Simulation summary

Formula & Symmetry & Method & Computed energy band gap [eV] & measured \\
\hline
AlCuTe2 & Pmc21, #26 & DD-r²SCANH with spin-orbit coupling & 1.76 & AlCuTe2 (I-42d): band gap = 2.18 eV (single crystal, 80 K, absorption edge from transmission and reflection) \\
Al3GaAs4 & P-43m, #215 & HSE06 hybrid DFT & 1.93 & Ga0.25Al0.75As (alloy, F-43m): band gap = 2.0 eV (300 K, indirect, Schottky barrier photoresponse) \\